Computed values

[MS2] tetragonal CdMgTe₂ [P4/mmm]: volume = 26.6 Å³ per atom
[rev-vdW-DF2] rhombohedral InS [R3̄m], (0001) plane strained biaxially by -3%: volume = 25.7 Å³ per atom [measured: unstrained InS (Pnnm): volume = 23.29 Å³/atom (diffraction)]
[r²SCAN] cubic LiTaPtHg [F4̄3m]: hole mass (harmonic mean over directions) = 0.424 m_e
[r²SCAN] monoclinic Y₂InCu₃O₆ [C2/m], under 4 GPa: longest distance from O to its first shell of neighbours = 1.801 Å, change in volume = -2.964 %
[r²SCAN+rVV10] orthorhombic Pb₂STe [Pmn2₁] (remark: without LO-TO splitting): top optical phonon = 178 cm⁻¹
[LDA] hcp Cd [P63/mmc] (remark: doubtful): density of states within about 0.2 eV of the Fermi level = 0.205 states/eV per atom, mean Fermi velocity = 14.03 10⁵ m/s
[PET-MAD-S 1.6 (machine-learned potential)] tetragonal TaGaP [P4/nmm], lattice parameters set to TaSiP values (remark: without LO-TO splitting): top optical phonon = 336 cm⁻¹
[vdW-DF-cx] monoclinic SnSiS₂Se₂ [C2] (remark: doubtful: it includes the strain energy of another functional's geometry): energy of formation = -0.46 eV per atom
[GGA-PBEsol] AlInW2O8 [P-3m1] (remark: doubtful): mean electron mass = 2.34 electron masses
[r²SCANh] ScAuGe [F-43m], -0.8% uniaxial strain along [111]: calculated band gap = 0.64 eV
[r²SCAN] Ta3W2V [P4/mmm]: lowest optical phonon at the zone centre (negative if imaginary) = 64.02 cm⁻¹
[LDA] orthorhombic Al₃InP₂As₂ [Pmm2]: calculated smallest direct gap = 1.243 eV
[WC] orthorhombic Ge₃SnO₈ [Pmmm]: calculated smallest direct gap = 0.397 eV
[GGA-PBEsol] orthorhombic SnSi₅C₆ [C222]: volume = 11.1 Å³ per atom
[HSE06] hexagonal Zr₄GaZnC₂ [P6̄m2] (remark: without LO-TO splitting): top optical phonon = 577 cm⁻¹
[PET-OMAD-S (machine-learned potential)] tetragonal Ge₁₃C [I4̄m2], (001) plane strained biaxially by -1%: volume = 20.7 Å³ per atom